Simulation summary

Calculations on Y2Sc2CAs2 (I4/mmm) with DFT-r2SCAN yield a theoretical electronic band gap of 0.0 eV.

With DFT-HSE06, we obtain for Mg5SSeTe3 (R3m) a theoretical electronic band gap of 2.5 eV.

Calculations on HfNb2Se5Te (Cm) with rVV10 yield a theoretical electronic band gap of 0.0 eV.

Calculations on Zr6MnIn2 (P-62m) with DFT-PBEsol yield a theoretical electronic band gap of 0.0 eV.

With TM, we obtain for CuAl2-type FeGe2 a theoretical electronic band gap of 0.0 eV. Measurements on it find a band gap of 0 eV (metallic, no gap).

Calculations on ordered Ta0.5Nb0.5Mn (P4/mmm) with DFT-HSE06 yield a theoretical electronic band gap of 0.0 eV.

With PBE0, we obtain for ScGa2AlN4 (P-4m2) a theoretical electronic band gap of 4.2 eV.

With HSE06+D3, we obtain for GaPSe4 (P-42c) (at 1 GPa) a theoretical electronic band gap of 2.3 eV.

Calculations on Cs4TlI4Cl (I4) (+0.8% uniaxial strain along [100]) with DFT-PBEsol yield a theoretical electronic band gap of 3.7 eV.

Calculations on MnRh (Pm-3m) (+2.4% biaxial strain in the (110) plane, other dimensions held) with HSEsol yield a theoretical electronic band gap of 0.0 eV.

Calculations on ordered Mg0.25Zn0.75O (Pmm2) with DD-PBE0 yield a theoretical electronic band gap of 3.7 eV. Experiment gives Mg0.25Zn0.75O (alloy, P63mc) a band gap of 3.83 eV (film, optical absorption).

Calculations on Pd2B (Pnnm) (+2% uniaxial strain along [001], other dimensions held) with DFT-HSE06 yield a theoretical electronic band gap of 0.0 eV.

Calculations on Ga2Al3N5 (I4/mmm) (at 8 GPa) with PBE0 yield a theoretical electronic band gap of 4.4 eV. Measurements on Al0.6Ga0.4N (alloy, wurtzite, P63mc) find a band gap of 4.72 eV (film, 295 K, optical transmission).

Calculations on LiHgBr3 (C2/m) with HSE06+D3(BJ) yield a theoretical electronic band gap of 3.0 eV.

With HSE06+D3(BJ), we obtain for ordered Ta0.75Nb0.25S2 (R-3m) a theoretical electronic band gap of 0.0 eV.

Calculations on BaPdH6 (R-3m) with HLE17 yield a theoretical electronic band gap of 2.9 eV.